With PBEsol+U, of the electrons alone, at long wavelengths, we obtain for MnV2O6 (Pbcn) an optical index n of 2.816 and a birefringence δ of 0.263.
With r2SCANh, of the electrons alone, at long wavelengths, we obtain for bismuth pyrotitanate (Bi2Ti2O7) (Ima2, No. 46) an optical index n of 2.423 and a birefringence δ of 0.041.
With r2SCANh, of the electrons alone, at long wavelengths, we obtain for Cs3Lu2Ge3TaTeO16 (Cm, No. 8) an optical index n of 1.578 and a birefringence δ of 0.017.
With r2SCAN, of the electrons alone, at long wavelengths, we obtain for Ba2YSb3Te8 (P2_1/m, No. 11) an optical index n of 3.747 and a birefringence δ of 0.403.
Calculations on vanadium dioxide(M1) with PBEsol+U, on the structure from r2SCAN+U, of the electrons alone, at long wavelengths yield an optical index n of 3.244 and a birefringence δ of 0.250. In the lab, it shows a refractive index of 2.76 (at 3400 nm).
With r2SCAN, of the electrons alone, at long wavelengths, we obtain for CdZn2TeIBr3 (Imm2) an optical index n of 2.032 and a birefringence δ of 0.206.
Calculations on FeTi2NbO8 (C2/m, No. 12) with PBEsol+U, on the structure from r2SCAN+U, of the electrons alone, at long wavelengths yield an optical index n of 2.787 and a birefringence δ of 0.232.
With r2SCAN, of the electrons alone, at long wavelengths, we obtain for W3O6(BO3)2 (P-3) an optical index n of 2.219 and a birefringence δ of 0.515.
Calculations on CuB2O4 (I-42d) with HSE06, on the structure from r2SCAN+U, of the electrons alone, at long wavelengths yield an optical index n of 1.774 and a birefringence δ of 0.024. Experiment gives it a refractive index of 1.75 (at 589 nm) and a size of the birefringence of 0.0031 (at 800 nm, 293 K, static birefringence at the 1.55 eV probe energy).
With r2SCAN, of the electrons alone, at long wavelengths, we obtain for W3Si2O13 (R-3, No. 148) an optical index n of 2.123 and a birefringence δ of 0.328.
Calculations on Gd7ScW12O48 (R3, No. 146) with HSE06, of the electrons alone, at long wavelengths yield an optical index n of 1.583 and a birefringence δ of 0.001.
Calculations on Na2Gd3VW4O20 (I-4, No. 82) with HSE06, on the structure from r2SCAN, of the electrons alone, at long wavelengths yield an optical index n of 1.951 and a birefringence δ of 0.009.
Calculations on BaLa2O4 (Pnma) with PBE0, of the electrons alone, at long wavelengths yield an optical index n of 1.987 and a birefringence δ of 0.039.
Calculations on Ti4Ta2O13 (C2/c, No. 15) with r2SCANh, of the electrons alone, at long wavelengths yield an optical index n of 2.376 and a birefringence δ of 0.115.
With PBE0, of the electrons alone, at long wavelengths, we obtain for Ba4Ca2Si6O12(CN2)3N2 (P-1, No. 2) an optical index n of 1.705 and a birefringence δ of 0.136.
Calculations on Mn2Ti3GeO12 (Cmmm) with PBEsol+U, on the structure from r2SCAN+U, of the electrons alone, at long wavelengths yield an optical index n of 2.866 and a birefringence δ of 0.213.
Calculations on Sr2BC3O5N3 (R3, No. 146) with HSE06, of the electrons alone, at long wavelengths yield an optical index n of 1.675 and a birefringence δ of 0.242.
Calculations on Zr3TiNb4O12N4 (P1, No. 1) with HSE06, of the electrons alone, at long wavelengths yield an optical index n of 2.539 and a birefringence δ of 0.211.
With HSEsol, of the electrons alone, at long wavelengths, we obtain for Ta2Mo2O11 (P-1, No. 2) an optical index n of 2.142 and a birefringence δ of 0.193.
Calculations on Rb3Ba2WReSiO12 (P-1, No. 2) with r2SCAN0, of the electrons alone, at long wavelengths yield an optical index n of 1.569 and a birefringence δ of 0.022.
Calculations on LaHgGaTiO6 (Pc, No. 7) with r2SCANh, of the electrons alone, at long wavelengths yield an optical index n of 2.312 and a birefringence δ of 0.063.
With HSE06, on the structure from r2SCAN, of the electrons alone, at long wavelengths, we obtain for Ti2Ta3V3O16 (P1, No. 1) an optical index n of 2.303 and a birefringence δ of 0.102.
With PBE0, of the electrons alone, at long wavelengths, we obtain for BaSrSiO3(CN2) (R3c, No. 161) an optical index n of 1.652 and a birefringence δ of 0.186.
With HSE06, on the structure from r2SCAN+U, of the electrons alone, at long wavelengths, we obtain for TiV2O6 (P2_1, No. 4) an optical index n of 2.626 and a birefringence δ of 0.051.
Calculations on Rb4Hf4Ge3O16 (P1, No. 1) with r2SCANh, of the electrons alone, at long wavelengths yield an optical index n of 1.569 and a birefringence δ of 0.009.
With r2SCANh, of the electrons alone, at long wavelengths, we obtain for CdGa12P12S (R3) an optical index n of 2.947 and a birefringence δ of 0.012.
Calculations on CdZnP4 (P41) with HSEsol, of the electrons alone, at long wavelengths yield an optical index n of 2.904 and a birefringence δ of 0.110.
Calculations on Bi2FeTa3O12 (Pc, No. 7) with HSE06, on the structure from r2SCAN+U, of the electrons alone, at long wavelengths yield an optical index n of 2.316 and a birefringence δ of 0.086.
With HSEsol, of the electrons alone, at long wavelengths, we obtain for NaBi3S5 (P-1, No. 2) an optical index n of 3.085 and a birefringence δ of 0.442.
With HSE06, on the structure from r2SCAN+U, of the electrons alone, at long wavelengths, we obtain for NaGdTiMoO6 (P21) an optical index n of 2.565 and a birefringence δ of 0.295.
Calculations on ferric titanate (Fe2TiO5) (C2/c, No. 15) with HSE06, on the structure from r2SCAN+U, of the electrons alone, at long wavelengths yield an optical index n of 2.421 and a birefringence δ of 0.128. As measured, Fe2TiO5 (pseudobrookite, Cmcm) has a refractive index of 2.39 (at 589 nm).
Calculations on Cs3LuHf2Ge3TeO16 (Cm, No. 8) with r2SCANh, of the electrons alone, at long wavelengths yield an optical index n of 1.576 and a birefringence δ of 0.013.